## RhMoNbTa (F-43m, cubic)
mBEEF results
atomic volume: 16 A^3/atom

## hcp titanium, ε<sub>biax</sub> = +1.2% in the (10-10) plane
DFT (r2SCAN) results
atomic volume: 18 A^3/atom
measured: unstrained Ti (P63/mmc): volume = 17.66 Å³/atom (diffraction)

## Rh<sub>6</sub>WV (P4/mmm, tetragonal)
DFT-LDA results
atomic volume: 13 A^3/atom

## TaTiW2 (Imm2)
DFT (PBEsol) results
atomic volume: 16 A^3/atom

## Al<sub>4</sub>Cu (P-6m2, hexagonal)
DFT (r2SCAN) results
atomic volume: 15 A^3/atom

## TiSi<sub>3</sub>C<sub>4</sub> (Amm2, orthorhombic)
DFT (PBEsol) results
atomic volume: 11 A^3/atom

## GaIn<sub>2</sub>P<sub>3</sub> (P3m1, trigonal)
PET-OMat-S (machine-learned potential) results
atomic volume: 25 A^3/atom

## In<sub>3</sub>MgNi<sub>2</sub>Rh<sub>2</sub> (Fmmm, orthorhombic)
DFT (PBEsol) results
atomic volume: 15 A^3/atom

## CsBrF2 (Pnnm)
r2SCAN+D3(BJ)-ATM results
atomic volume: 27 A^3/atom

## Ti<sub>2</sub>SSe<sub>3</sub> (P-1, triclinic)
rVV10 results
atomic volume: 23 A^3/atom

## HgSnS<sub>2</sub> (P3m1, trigonal), +1% axial strain in the [11-20] direction
DFT (r2SCAN) results
remark: doubtful: it relaxed to a cell whose proportions differ from the given one's by over 8%
atomic volume: 28 A^3/atom

## FrRbKNaOBr2 (Imm2)
DFT (r2SCAN) results
atomic volume: 33 A^3/atom